DFT results

formula  space group  case  method  remark  result  experimental value
Pt₂Si₃  P6₃/mmc  -0.75% biaxial strain in the (0001) plane  GGA-PBE  without LO-TO splitting  highest optical phonon frequency at Γ 340 1/cm  -
LiGaAs₂O₇  C2  -  PBE0@PBE  -  theoretical Eg (direct) 5.207 eV  -
Ga₃AlPBi₃  Cm  -  GGA-PBE  -  mass per unit volume 6.206 g/cc; mean NN distance 2.587 Å; lattice parameter a 14.52 Å; unit cell dimension b 4.387 Å; lattice parameter c 7.625 Å; β angle of the conventional unit cell 100.0 degrees  -
Ir₂RhCoAl₄  P4/mmm  -  LDA  doubtful: it includes the strain energy of another functional's geometry  formation energy per atom -0.87 eV/atom  -
Hf4TiN5  I4/mmm  -  WC  -  density of states within about 0.2 eV of the Fermi energy 0.341 states/eV per atom  -
Sn₂ZnO₃  Cmm2  -  PBE+D3(BJ)  -  formation energy per atom -1.21 eV/atom  -
ZB gallium(III) arsenide  -  +2% uniaxial strain along [111]  bond-order (force field)  without LO-TO splitting  highest optical phonon frequency at Γ 302 1/cm  unstrained GaAs (F-43m): highest zone-centre phonon 267.5 cm⁻¹ (zone-centre TO phonon)
Mg₃ZnF₈  C2/m  -  HSE  -  theoretical E_gap 8.26 eV  -
Sc₂O₃ (scandium(III) oxide)  R3̄c  -2% uniaxial strain along [1-100]  GGA-PBEsol  -  ⟨ε⊥⟩ 0.688 %  -
SiRu  R3̄m  -  LAK  -  density of states within about 0.2 eV of the Fermi energy 0.482 states/eV per atom; mean Fermi speed 6.845 10⁵ m/s  -
Na2AgBi3S6  C2/m  -0.5% biaxial strain in the (001) plane  HSE  doubtful: the step to a band edge, which was taken from another method's bands, may not hold here  theoretical E_gap 1.56 eV  -
cubic perovskite cesium tin triiodide  -  -  GW (G0W0 from PBE)  -  theoretical Eg (direct) 0.767 eV  -
Na₅SbF₂  P4/mmm  at 12 GPa  PBE+D3(BJ)  -  density of states within about 0.2 eV of the Fermi energy 0.255 states/eV per atom  -
BaCaTi₂O₆  Fm3̄m  +2% biaxial strain in the (110) plane  GGA-PBEsol  -  lowest zone-centre optic mode frequency (negative when imaginary) -211.5 1/cm  -
PtPbSeTe  P4/mmm  -  GGA-PBEsol  doubtful  mean Fermi speed 9.576 10⁵ m/s  -
Ga4InN5  R-3m  -  PBE+D3  -  average electron effective mass 0.23 m_e  -